According to PET-MAD-S 1.6 (machine-learned potential), Pd₈Au [#139] has an average volume per atom of 15.3 Å^3/atom.
According to PET-OMat-S (machine-learned potential), Mo₃W₃Si₂ [#155] has an average volume per atom of 15.0 Å^3/atom.
According to DFT-PBEsol, Ni₂Cu₅ [#71] has an average volume per atom of 11.0 Å^3/atom.
At the Stillinger-Weber (force field) level, CdHg₄Se₅ [#82] shows an average volume per atom of 28.1 Å^3/atom.
At the DFT-PBEsol level, Ge3Si2 [Imm2] (remark: doubtful: it relaxed to a cell whose proportions differ from the given one's by over 8%) shows an average volume per atom of 21.5 Å^3/atom.
At the SevenNet-0 (machine-learned potential) level, FeRu₃Al₁₂ [#38] shows an average volume per atom of 16.6 Å^3/atom.
According to SevenNet-l3i5 (machine-learned potential), MnFeNi₂ [#160] has an average volume per atom of 10.7 Å^3/atom.
At the DFT-PBEsol level, Fe₃S₄ [#12] (remark: doubtful: it relaxed to a cell whose proportions differ from the given one's by over 8%) shows an average volume per atom of 12.5 Å^3/atom. Measurements on Fe3S4 (R-3m) find a volume of 17.13 Å³/atom (diffraction).
At the DFT-PBEsol level, AuInSb [#156] shows an average volume per atom of 24.1 Å^3/atom.
According to DFT-PBEsol, ZrTiAs [I4/mmm] has an average volume per atom of 17.2 Å^3/atom.
At the hybrid DFT (HSE06) level, InGaAl₃Sb₅ [#8] shows an average volume per atom of 30.3 Å^3/atom.
According to PET-OMat-S+D3(BJ) (machine-learned potential), Rb₂LiIrH₆ [#164] has an average volume per atom of 14.7 Å^3/atom.
According to SevenNet-l3i5 (machine-learned potential), Mn5Ga6 [Immm] has an average volume per atom of 13.7 Å^3/atom.
According to r2SCAN+D3(BJ), As₃Se₄ [#12] has an average volume per atom of 23.5 Å^3/atom.
At the DFT-PBEsol level, MgRhSb [F-43m] shows an average volume per atom of 19.7 Å^3/atom.
At the PET-OMat-S (machine-learned potential) level, MoN [Cmcm] shows an average volume per atom of 10.1 Å^3/atom. In experiments on MoN (P63mc), the volume is 10.01 Å³/atom (diffraction).
At the DFT-PBEsol level, Pt₇Ag₂ [#162] shows an average volume per atom of 15.3 Å^3/atom.
At the DFT-PBEsol level, Si₄C₃Ge [#31] shows an average volume per atom of 12.4 Å^3/atom.
According to DFT-PBEsol, Zr₄TaNb₄V₃N₄ [#107] has an average volume per atom of 14.1 Å^3/atom.
At the N12 level, HfZrCoSi2 [I-4m2] shows an average volume per atom of 16.1 Å^3/atom.
At the DFT-PBEsol level, BaCuCrTe3 [P21/m] shows an average volume per atom of 27.0 Å^3/atom.
According to hybrid DFT (HSE06), BaCaAsP [#156] has an average volume per atom of 30.2 Å^3/atom.
At the DFT-PBEsol level, Cs₃RbAu₄O₄ [#44] shows an average volume per atom of 25.5 Å^3/atom.
According to PET-OMat-S (machine-learned potential), Cs₂LiDyBr₆ [#123] has an average volume per atom of 35.9 Å^3/atom.
At the rev-vdW-DF2 level, InAl3Ga2Se5S [Cm] shows an average volume per atom of 25.2 Å^3/atom.
At the DFT-PBEsol level, In4GaN5 [Imm2] shows an average volume per atom of 14.6 Å^3/atom.
At the mBEEF level, Ni5Pt3Si4 [I-42m] shows an average volume per atom of 13.1 Å^3/atom.
According to DFT (r2SCAN), Fr₄K₂I₃Cl₃ [#164] has an average volume per atom of 47.4 Å^3/atom.
At the DFT (LDA) level, Ag₄Al₃ [#166] shows an average volume per atom of 16.0 Å^3/atom.
According to PET-OMat-S (machine-learned potential), NbGaF6 [P-1] has an average volume per atom of 21.7 Å^3/atom.
At the DFT (r2SCAN) level, Rb₂TlTb₃S₆ [#12] shows an average volume per atom of 27.2 Å^3/atom.
At the DFT-PBEsol level, Li₈TeSe₃O₁₆ [#3] shows an average volume per atom of 10.1 Å^3/atom.